Calculated properties

At the r2SCAN level, neutral antisite Al on the Pt sublattice (Al$_{Pt}$) in PtCuAl$_6$ in #123 (simulation box of 32 atoms) shows a DOS near E$_F$ (about ±0.4 eV) of 0.294 states/eV per atom.

According to PBEsol, a free-standing 2D crystal of In$_2$S$_2$Se in #166 (1 monolayer) (remark: doubtful: it includes the strain energy of another functional's geometry) has a ΔH$_f$ of -0.53 eV atom⁻¹.

According to HISS, the (110) surface of Co4ZnGa3 in P4/mmm (6.0 Å film) has a DOS near E$_F$ (about ±0.2 eV) of 0.224 states/eV per atom, a spin polarisation of the electronic states near the Fermi level of -0.55 % and a largest atomic spin magnetic moment of 1.804 Bohr magnetons.

At the r2SCAN+rVV10 level, ScNbSi in #139 shows a DOS near E$_F$ (about ±0.4 eV) of 0.840 states/eV per atom.

According to mBEEF, YZrN$_2$ in #123 has a DOS near E$_F$ (about ±0.4 eV) of 0.232 states/eV per atom.

According to PBEsol, In$_3$AlAs$_2$Sb$_2$ in #156 has a volume of 29.9 Å3/atom.

At the PBEsol level, the CaMn$_4$Ge$_6$ (001) surface in #121 (8.7-Å-thick slab) shows a magnetic moment per atom of 0.72 μB/atom.

According to BEEF-vdW, Au substituting for Mg in MgC2 in P42/mnm (6.25% Au) has a total spin moment per cell of 0.999 Bohr magnetons and a largest atomic spin magnetic moment of 0.414 Bohr magnetons.

At the PET-OMAD-S (machine-learned potential) level, BaSrCaLaTe$_4$ in #10 shows a volume of 35.0 Å3/atom.

According to PBEsol, a film with its surfaces parallel to the (0001) planes of vanadium (approx. thickness 11 Å, Ti instead of the outermost V) has an average nearest-neighbor distance of 2.471 Å, a thickness d from the bottommost to the topmost atom of 10.18 Å and a substituent–host nearest-neighbor distance in the film of 2.519 Å.

At the HSE06 level, a film with its surfaces parallel to the (100) planes of AgBS$_2$ (ca. 13 Å thick, in the ordered crystal's own setting, outermost S sites occupied by Te) shows an IP of 5.63 eV.

At the r2SCAN+D3(BJ) level, a neutral vacancy on the Al sublattice (V$_{Al}$) in GaAlSSe$_2$ in #9 (30-atom cell, chemical potentials of the pure elements) (remark: doubtful: it includes the strain energy of another functional's geometry) shows an energy of formation of 5.06 eV.

At the PBEsol level, Zn substituting for Ag in AgCu6 in R-3 (1 in 4) shows a substitutional energy of -0.65 eV.

According to PBEsol, Pd at the Co position (Pd$_{Co}$) (site 3 of 3) in Co$_4$Ni$_3$Ag in #115 (1-in-16 replacement) has a DOS near E$_F$ (about ±0.4 eV) of 1.115 states/eV per atom, a spin polarisation of the electronic states near the Fermi level of -63.33 %, a total spin moment per cell of 32.28 Bohr magnetons and a largest atomic spin magnetic moment of 1.752 Bohr magnetons.

According to HSE06, Mg$_2$Pb$_4$Se$_5$I in #10 (dopants on nearby sites) (remark: doubtful: it includes the strain energy of another functional's geometry) has an energy of the pair relative to the two isolated defects of -0.413 eV.

According to PET-OMat-S (machine-learned potential), a neutral As interstitial in Ti4As3 in I-43d (28-atom cell, As-rich) has an energy of formation of 4.59 eV.

According to vdW-DF-cx, a neutral Hf-on-Ir antisite in Ca2HfIr3 in P63/mmc (36-atom cell, from the pure elements) (remark: doubtful: it includes the strain energy of another functional's geometry) has an energy of formation of 1.57 eV.

According to HSE06, TaPt$_4$ in #87 has a DOS near E$_F$ (about ±0.4 eV) of 0.713 states/eV per atom.

At the vdW-DF-cx level, a film with its surfaces parallel to the (10$\bar{1}$1) planes of BaFe$_2$H$_6$ (ca. 9 Å thick, in the ordered crystal's own setting, outermost H sites occupied by F) shows an electron work function of 4.16 eV.

Experiment gives Cu2ZnGeS4 (I-4) a refractive index of 2.65 (at 886 nm, variable-angle spectroscopic ellipsometry). At the r2SCAN level, kesterite Cu2ZnGeS4 in I-4 shows a strong-absorption onset (α = 10 μm⁻¹) of 1.887 eV, a reflectance at 589 nm of 31.49 %, a n(589 nm) of 3.223, a k at 589 nm of 0.992, a n(193 nm) of 2.789 and a k at 193 nm of 1.424.

At the PET-MAD-S 1.6 (machine-learned potential) level, Pb$_2$Sn$_2$SeTe$_3$ in #12 shows a bulk modulus B$_0$ of 41 GPa.

According to r2SCAN, Al at the Ga position (Al$_{Ga}$) in Au$_2$GaSn$_2$ in #36 (1-in-6 replacement) has a substitutional energy of -0.18 eV.

At the r2SCAN level, the PtSbSe (11$\bar{2}$0) surface in #156 (7.8-Å-thick slab) shows a surface energy σ of 0.80 J/m2.

At the PBEsol level, B at the Ga position (B$_{Ga}$) (next to 3 N) in GaAlNAs in #8 (1-in-9 replacement) shows a DOS near E$_F$ (about ±0.4 eV) of 0.057 states/eV per atom.